| crystal | space group | case | theory | result | measured |
|---|---|---|---|---|---|
| monoclinic GaTe | - | - | the study of doping limits (r2SCAN+rVV10, against HSE06's band edges) | p-type Fermi level limit above E_v -0.69 eV; upper limit of the Fermi level under n-type doping, measured down from the CBM 0.08 eV | - |
| Mo₃NiB₃ | Cmcm | (001) surface plane, ISPIN = 1 | r2SCAN | surface energy γ 3.4 J m⁻² | - |
| NaTcO₄ | Cmcm | - | HSE06 | theoretical minimum vertical gap between the valence and conduction bands 4.95 eV | - |
| GaVO₄ | C2/m | - | r2SCAN | mass per unit volume 4.52 g/cm3; decomposition energy ΔE_d (compound minus competing phases) 24 meV/atom; cohesive energy E_c 5.45 eV/atom | - |
| FeIn₁₅P₁₆ | I4̄3m | - | r2SCAN+rVV10 | maximum atomic magnetic moment μ_max 3.49 μB; magnetization 0.00 T; min(E_non-FM) − E_FM -18 meV per magnetic atom | - |
| Ta₂RuAu | I4/mmm | - | r2SCAN | magnetic moment per atom 0.0 μ_B/atom | - |
| Ta₇TeS₁₃ | R3 | - | r2SCAN+rVV10 | enthalpy of formation -1.1 eV/atom | - |
| MnCrHfO₇ | P3̄ | (0001) surface plane | HSE06, as a correction to r2SCAN+U+rVV10 | ionization potential from the HSE06 hybrid functional 9.95 eV; HSE06 electron affinity of the most stable surface 6.15 eV | - |
| CoZn₃ | P6₃/mmc | (213̄0) surface plane | r2SCAN+rVV10 | work function Φ 4.5 eV | - |
| LuZnBe(PO₄)F₄ | I4̄m2 | - | r2SCAN+U, scaled to measurement | r2SCAN+U-derived photon energy of Mn(II) emission 2.47 eV | - |
| AgWO₃ | Pm3̄m | - | r2SCAN | magnetic moment per atom 0.0 μ_B/atom | - |
| Re₈Al₇Si₉ | P4mm | - | r2SCAN | G 170 GPa; Young's modulus (Y) 409 GPa | - |
| Ca₆PtGa₂ | P6̄2m | (0001) surface plane | r2SCAN | surface energy γ 0.6 J m⁻² | - |
| Cs3K(SO4)Te | R3m | - | HSE06 | V/N 34 Å³/atom | - |
| Cr₂GeC | R3̄m | - | r2SCAN | bulk elastic modulus 133 GPa | Cr2GeC (P63/mmc): bulk modulus = 182 GPa (compression to 50 GPa) |
| Sc₂Si₂O₇ | P1̄ | - | HSE06 | theoretical minimum vertical gap between the valence and conduction bands 5.97 eV | - |
| Y₂CuAl₃ | P6₃/mmc | (101̄2) surface plane | r2SCAN | work function Φ 3.2 eV | - |
| Zr₆Pd₇Al₁₆ | Fm3̄m | - | a learned potential, on a structure that the potential relaxed and DFT didn't | equilibrium volume V_0 from ML force field relaxation only (no DFT relaxation) 16.53 Å³/atom; E_f (MLIP energy and geometry, not DFT-relaxed) -0.669 eV/atom; ML-potential decomposition energy (negative if stable, structure relaxed by the potential and not by DFT) 121 meV/atom | - |
| NbSbO₄ | Pna2₁ | - | r2SCAN | G 43 GPa; Young's modulus (Y) 107 GPa | - |
| Ag11Hg6Ge6SbS24 | P1 | - | r2SCANh | theoretical minimum vertical gap between the valence and conduction bands 1.36 eV; mass per unit volume 5.50 g/cm3 | - |
| In₂TeSe₂ | I4₁md | - | r2SCAN+rVV10 | V/N 34 Å³/atom | - |
| Ni₂₁InB₂₀ | Pm3̄m | - | r2SCAN | bulk elastic modulus 228 GPa | - |
| CoPt₂Cu | P4/mmm | - | r2SCAN | maximum atomic magnetic moment μ_max 2.22 μB; magnetization 0.00 T; absolute spin polarisation at the Fermi level 0.00 %; min(E_non-FM) − E_FM -24 meV per magnetic atom | - |
| Al₅C₃N | P6₃mc | V_{N}⁰ defect, under nitrogen-rich conditions | r2SCAN | E_form 5.2 eV | - |
| LiZn₂AlS₄ | Pc | - | r2SCAN+rVV10 | bulk elastic modulus 65 GPa | - |
| Gd4Au2O9 | Pbcn | (010) surface | r2SCAN | IP 5.2 eV | - |
| Tl₂Cr₃O₁₂ | Pbcn | (100) surface plane, on: cation | r2SCAN+U | ΔE_ads(H₂O) at a metal/metalloid cation site -1.14 eV; ΔE_ads(NH₃) at a metal/metalloid cation site -1.63 eV; adsorption energy difference (H₂O minus NH₃) at a metal or metalloid cation site 0.48 eV | - |
| Zr₃As₂ | Pnma | (100) surface plane | r2SCAN | work function Φ 3.8 eV | - |
| ZnBePN₃ | Cc | - | r2SCAN | mass per unit volume 4.52 g/cm3; decomposition energy ΔE_d (compound minus competing phases) 13 meV/atom; cohesive energy E_c 4.68 eV/atom | - |
| BaPaTaO₆ | P312 | - | r2SCAN | enthalpy of formation -3.5 eV/atom | - |
| Ba3Y2O6 | Cmce | - | PBEsol | theoretical energy band gap 2.7 eV | - |
| CaCu₂O₄ | I4₁/a | - | r2SCAN+U+rVV10 | V/N 11 Å³/atom | - |